DFT results

Task: estimate the r²SCAN+SOC result for ScCrC2 [P63/mmc].
Answer: m_orb(Cr) for M ∥ [110] -0.009 Bohr magnetons and chromium orbital moment m_orb for S ∥ c -0.018 Bohr magnetons

Task: estimate the r²SCAN result for KHCO2 (potassium formate) [Cmcm].
Answer: linear pressure coefficient of Eg -52.9 meV/GPa, computed dE_g/d ln V 1.18 eV, computed volume deformation potential of the minimum direct band gap 1.18 eV and bulk modulus under hydrostatic loading 22.4 GPa

Task: estimate the HSE result for LiSr2InGe2 [Pnma].
Answer: computed band gap 0.1 eV

Task: estimate the r²SCAN result for Sc8Cu2Au [C2/m].
Answer: PDOS(EF) of scandium 3d orbitals per eV per atom of Sc 0.68, PDOS(EF) of copper 3d orbitals per eV per atom of Cu 0.071 and PDOS(EF) of gold 5d orbitals per eV per atom of Au 0.089

Q: What does HSE give for Ba2(BO3)Br [P-3m1]?
A: The computed band gap is 4.9 eV.

Q: What does r²SCAN+rVV10 shifted to the HSE06 gap give for Rb2Sn2BiSb [P3m1]?
A: The RI at 589 nm (polarization ⊥ c) is 4.33 and the index of refraction for c-polarized light (589 nm) is 2.92.

Q: What does r²SCAN+rVV10 give for GeBrF [P21/m]?
A: The Vzz(Ge) is -12.8 ×10²¹ V/m², the η of the EFG at Ge is 0.35, the magnitude of e²qQ/h at the Ge site is 60.5 MHz, the max. NQR freq. (Ge) is 9.99 MHz, the Vzz(Br) is 29.4 ×10²¹ V/m² and the η of the EFG at Br is 0.19.

Q: What does r²SCAN give for ScZrAs [P4/nmm]?
A: The R at λ = 450 nm is 44 %, the R at λ = 550 nm is 38 %, the R at λ = 633 nm is 42 % and the R at λ = 650 nm is 44 %.

Q: What does r²SCAN give for Sn-119 Moessbauer spectrometry of Pd3Sn2 [Ibam]?
A: The δIS (Sn, rel. to CaSnO3 or SnO2) is 1.97 mm/s, the Sn quadrupole splitting is 0.86 mm/s, the Vzz(Sn) is -9.99 ×10²¹ V/m² and the η of the EFG at Sn is 0.47.

Task: estimate the r²SCAN result for Ba2Zn3Sn4Ge [P-4m2].
Answer: ratio of absorption cross-section to particle volume for a small sphere suspended in water at wavelengths of 400 to 700 nm 13 μm²/μm³ and ratio of absorption cross-section to particle volume for a small sphere suspended in water at wavelengths of 700 to 1350 nm 4.3 μm²/μm³

Task: estimate the r²SCAN result for Y2CuGe3 [Pmm2].
Answer: ωp 3.96 eV, RMS Fermi velocity 5.65 ×10⁵ m/s, interconnect figure of merit ρλ 18.9 ×10⁻¹⁶ Ω m², min. plasma freq. 3.42 eV, largest principal plasma frequency 4.65 eV and best-axis ρλ 14.6 ×10⁻¹⁶ Ω m²

Task: estimate the r²SCAN result for CdO (cadmium oxide) [I4/mcm].
Answer: average volume per atom 17 Å³ per atom
Measurements on CdO (Fm-3m) find a volume of 12.94 Å³/atom (diffraction).

Task: estimate the r²SCAN result for Y4Al2P [C2/m].
Answer: ωp 2.62 eV, RMS Fermi velocity 3.20 ×10⁵ m/s, interconnect figure of merit ρλ 26.0 ×10⁻¹⁶ Ω m², min. plasma freq. 1.94 eV, largest principal plasma frequency 3.30 eV and best-axis ρλ 17.0 ×10⁻¹⁶ Ω m²

Q: What does r²SCAN give for HfW2O8 [P213]?
A: The electron effective mass mn* (density of states) is 11 mₑ, the effective density of states for electrons at T = 300 K is 9.3e+20 cm^-3, the energy offset of the second conduction band from the first is 0.00 eV, the effective mass of holes is 7.2 mₑ, the hole density-of-states effective mass is 11 mₑ and the effective density of states at the valence band edge at 300 K is 9.6e+20 cm^-3.

Task: estimate the r²SCAN+rVV10 result for Mg4In3Bi2 [P-1].
Answer: number of electrons in occupied 6p states per Bi atom 3.9 and EF-referenced center of mass of the occupied Bi 6p partial DOS -3.12 eV

Task: estimate the r²SCAN result for Nb4In2CN [P-3m1].
Answer: ratio of absorption cross-section to particle volume for a small sphere suspended in water at wavelengths of 400 to 700 nm 12 μm²/μm³ and ratio of absorption cross-section to particle volume for a small sphere suspended in water at wavelengths of 700 to 1350 nm 6.1 μm²/μm³